DFT results

| Formula | Symmetry | System | Functional | Result | measured |
|---|---|---|---|---|---|
| TaNb2N3 | C2/m | at 15 GPa | LDA | density of states within about 0.4 eV of the Fermi level 0.379 states/eV per atom | - |
| NiPt | R-3m | on the lattice of PtCu | WC | magnetic moment 0.50 μB/atom | unstrained Ni0.5Pt0.5 (alloy, Fm-3m): saturation moment per atom 0.22 μB (average moment per atom) |